Measurements on PbZrO3 (Pbam) find a volume of 14.27 Å³/atom (100 K, diffraction). Within PET-OMat-S (machine-learned potential), PbZrO3 (lead zirconium oxide) in #148 is found to have an atomic volume of 18 A^3/atom.
Within PBEsol, Mn2CSb in P63/mmc is found to have a lowest zone-centre optic mode frequency (negative when imaginary) of 28.32 cm-1.
Within SevenNet-l3i5 (machine-learned potential), AlB2-type zirconium diboride (-1% [0001] uniaxial strain) is found to have a strain energy Es of 1.214 meV atom⁻¹ and a uniaxial tensile stress (negative in compression) of -3.778 GPa.
Within HSE06, ZrNiSi2 in #31 is found to have an enthalpy of formation of -0.7 eV per atom.
Within r²SCAN, Ta3In2S6 in R32 (remark: doubtful: this method may have relaxed the cell to another structure than the given one) is found to have an enthalpy of formation of -1.1 eV per atom.
A freestanding sheet of FeOCl (ferric oxychloride) was studied in PBEsol (remark: not the ground state), where its net spin moment equals 1.3 Bohr magnetons per atom.
Mn3CdO4 in Pmmm was studied in PBEsol (remark: not the ground state), where its net spin moment equals 1.8 Bohr magnetons per atom.
Cu4Zr2Te5S in #8 was studied in PBEsol, where its atomic volume equals 23 A^3/atom.
In experiments on Ga (orthorhombic, A11, Cmce), the density is 5.907 g/cm³. Within r²SCAN, Ga (gallium) in #223 is found to have a density of 6.325 g cm⁻³, a mean nearest-neighbour distance of 2.713 angstrom, an a of 5.271 angstrom and a mean distance between the Ga site and its first-shell neighbors of 3.037 angstrom.
Within LDA, Hf2CN4 in #164 is found to have a conduction-band effective mass of 1.16 m_e.
Within r²SCAN, Cd3Be5S4Se4 in #156 (at 12 gigapascals) is found to have a hole effective mass mh* harmonically averaged over directions of 0.421 m_e.
Within PET-OMat-S+D3(BJ) (machine-learned potential), Cd2Al2Te4Se in #164 is found to have a stiffness matrix element C44 of 9.23 GPa and a Poisson's ratio from the Hill-averaged bulk and shear moduli of 0.341.
Al3NiRu in #156 was studied in PBEsol (remark: without LO-TO splitting), where its highest optical phonon frequency at Γ equals 388 cm-1.
Experimentally, MoIr3 (P63/mmc) has a volume of 14.29 Å³/atom (diffraction). Within PET-OMAD-S (machine-learned potential), D019 MoIr3 is found to have an atomic volume of 14 A^3/atom.
Within HSE06, MgYCu2 in #194 is found to have a computed energy gap of 0.0 eV.
BaPtSn in #198 was studied in LAK (remark: doubtful: it includes the strain energy of another functional's geometry), where its enthalpy of formation equals -0.9 eV per atom.
Within HSE06, VPd6In in #123 (at 5 gigapascals) is found to have an atomic volume of 15 A^3/atom.
Within rVV10, SiH3Cl (chlorosilane) in #36 is found to have a conduction-band effective mass of 0.65 m_e.
Mg3SeTe2 in #164 was studied in PBEsol, where its density equals 4.727 g cm⁻³, its mean nearest-neighbour distance equals 2.858 angstrom, its a equals 4.071 angstrom, its c equals 9.965 angstrom and its mean distance between the Mg site and its first-shell neighbors equals 2.858 angstrom.
Within r²SCAN, Sn2Ge3SSe4 in #160 ((10-10) in-plane biaxial strain of +2.4%) is found to have a computed energy gap of 0.2 eV.
Within OFR2, Pd2AuAgSn4 in #164 (+1% [0001] uniaxial strain) is found to have an atomic volume of 21 A^3/atom.
When unstrained Ta3Au (Pm-3n) is measured, the volume is 17.78 Å³/atom (diffraction). Within CHGNet 0.3.0 (machine-learned potential), A15 Ta3Au (-1.2% [110] uniaxial strain) is found to have an atomic volume of 18 A^3/atom.
Ru3Ir2Co2 in #166 was studied in BEEF-vdW, where its net spin moment equals 0.4 Bohr magnetons per atom.
Within mBJ, Sr2SeI2 in #166 is found to have a computed Eg^dir of 4.352 eV.
BiTlF6 in #148 was studied in AM05, where its enthalpy of formation equals -2.0 eV per atom.
La3PtPd8 in #166 was studied in PBEsol, where its atomic volume equals 19 A^3/atom.
RuCo2Ni2Si10 in #160 ((0001) in-plane biaxial strain of -1.2%) was studied in r²SCAN, where its atomic volume equals 13 A^3/atom.
Within HSE06, InGaAl5As7 in #160 (at the lattice parameters of InGaAl5P7) is found to have a computed Eg^dir of 1.963 eV, a Hill shear modulus of 41.27 GPa, a polycrystalline Young's modulus (Hill) of 110.3 GPa, a stiffness matrix element C11 of 177.2 GPa, a stiffness matrix element C12 of 84.41 GPa and a stiffness matrix element C13 of 74.66 GPa.
In3Ga3Sb5As in #6 was studied in WC, where its computed energy gap equals 0.0 eV.
C6H8O4 in P1 (at 4 GPa) was studied in HISS, where its computed energy gap equals 5.2 eV.
Within PBEsol, Ag5Sn2 in #2 ((010) in-plane biaxial strain of +0.8%) is found to have an atomic volume of 19 A^3/atom.
Within SevenNet-0 (machine-learned potential), Ca2Co3Zn in #166 is found to have a Hill shear modulus of 23.34 GPa, a polycrystalline Young's modulus (Hill) of 63.29 GPa, a stiffness matrix element C11 of 122.2 GPa, a stiffness matrix element C12 of 65.43 GPa, a stiffness matrix element C13 of 50.23 GPa and a stiffness matrix element C33 of 94.53 GPa.